First-principles data

When a (11-20)-oriented surface of Al3NPAs [P3m1, no. 156] (film thickness 3.7 Å) is calculated with GGA-PBE, the ionisation energy is 5.66 eV. We ran r²SCAN on substitutional vanadium on the molybdenum site (site 1 of 3) in MoSTe [Cm, no. 8] (site fraction 1/9) (remark: doubtful: it includes the strain energy of another functional's geometry) and found that its energy of substitution is 0.13 eV. When MgCdInGa3O8 [R3m, no. 160] is calculated with MS2 (remark: doubtful: it includes the strain energy of another functional's geometry), the Mg2InGa3O8–Cd2InGa3O8 mixing energy (R-3m endmembers as reference) is 10.73 meV per atom. We ran r²SCAN on a (010)-oriented surface of YSc5N6 [Cmmm, no. 65] (film thickness 6.8 Å) and found that its surface energy σ is 1.52 J/m². We ran HSE on a (11-20)-oriented surface of Tl2ClBr [R-3m, no. 166] (film thickness 9.1 Å) and found that its conduction band minimum below the vacuum level is 2.27 eV. We ran r²SCAN on an isolated sheet of stage-2 lithiated graphite (LiC12) (number of layers: 2) and found that its vacuum work function is 3.28 eV. When HfTiN2 [Pmmn, no. 59] is calculated with MACE-MPA-0 (machine-learned potential), the softest optical mode frequency at q = 0 (negative if unstable) is 110.1 cm-1. We ran GGA-PBE on zinc blende SnC [F-43m, no. 216] and found that its lattice parameter a is 5.087 angstrom, its theoretical density is 6.594 g/cc, its average nearest-neighbour interatomic distance is 2.203 angstrom and its minimum pair distance r_min (H atoms omitted) is 2.203 angstrom. We ran PET-OMAD-S (machine-learned potential) on Sc2Ta2AlGa3Si4 [C2, no. 5] and found that its enthalpy of formation is -0.36 eV per atom. We ran LDA on double perovskite Ca2ZnWO6 and found that its theoretical density is 6.283 g/cc, its average nearest-neighbour interatomic distance is 2.003 angstrom, its lattice parameter a is 5.332 angstrom, its lattice parameter b is 5.548 angstrom, its lattice constant c is 9.246 angstrom and its conventional unit-cell parameter β is 124.7 °. We ran r2SCAN+rVV10 on the neutral point defect V_Si in ScInSi2O7 [C2, no. 5] (calculated in a cell of 33 atoms) and found that its cell spin magnetic moment is 4 Bohr magnetons and its largest atomic spin magnetic moment is 0.999 Bohr magnetons. When NaMnO2 [P-1, no. 2] is calculated with GGA-PBE, the largest atomic spin magnetic moment is 3.508 Bohr magnetons. Experiment gives it an ordered moment of 2.92 μB (for Mn, neutron powder diffraction). We ran GGA-PBEsol on a (001)-oriented surface of Ge2Si3 [C2/m, no. 12] (5.3 Å thick hydrogen-passivated film) and found that its slab thickness between the outermost non-H nuclei is 4.356 angstrom and its minimum pair distance r_min (H atoms omitted) is 2.334 angstrom. We ran r2SCAN+D3(BJ) on a sheet of beta-GaSe [P63/mmc] (1 layer) and found that its directionally averaged hole effective mass (harmonic mean) is 2.925 m_e. When Ba2CaPbO [P4/mmm, no. 123] is calculated with revPBE+D3(BJ), the volume per atom is 30.2 A^3/atom. When the point defect B_S in IrSbS [Pmn2_1, no. 31] (site fraction 1/8) is calculated with LDA, the lattice parameter a is 3.782 angstrom, the lattice parameter b is 4.879 angstrom, the lattice constant c is 6.029 angstrom, the average distance from the dopant site to its 4 nearest neighbors is 2.384 angstrom and the per-atom volume change ΔV/V0 is -1.322 %. We ran PET-OMat-S+D3(BJ) (machine-learned potential) on Fe substituting for Mo (site 2 of 3) in WMo3Se8 [Pmm2] (1 in 6) and found that its energy of substitution is 1.93 eV. When a sheet of ZrTiSeSO4 is calculated with LDA (remark: doubtful: it includes the strain energy of another functional's geometry), the E_mix (reference: ZrTiSeS5 and ZrTiSeO5 sheets of the same type) is -129.7 meV per atom. When the point defect Cd_In in a sheet of InGaSeTe (Cd doping level: 11.1%) is calculated with GGA-PBE (remark: doubtful), the vacuum work function is 5.05 eV. We ran LDA on FeRuZnGe [I4/mmm] and found that its magnetic moment is 0.37 μB/atom. We ran LDA on an isolated sheet of PbBrI [R3m, no. 160] (number of layers: 3) (remark: doubtful) and found that its ionisation energy is 6.67 eV. We ran LDA on Mg4I5Br3 [Cm, no. 8] (remark: doubtful: it includes the strain energy of another functional's geometry) and found that its MgBr2–MgI2 mixing energy (P-3m1 endmembers as reference) is 13.15 meV per atom. We ran GGA-PBEsol on a (110)-oriented surface of NbAs2 [I4/mmm, no. 139] (film thickness 12.0 Å) and found that its calculated energy band gap is 0.00 eV. In the lab, bulk NbAs2 (C2/m) shows a band gap of 0 eV (a metal, no gap). We ran PBE+D3(BJ) on an isolated sheet of BiSb5Te9 [Cm, no. 8] (1 ML) and found that its directionally averaged hole effective mass (harmonic mean) is 0.483 m_e.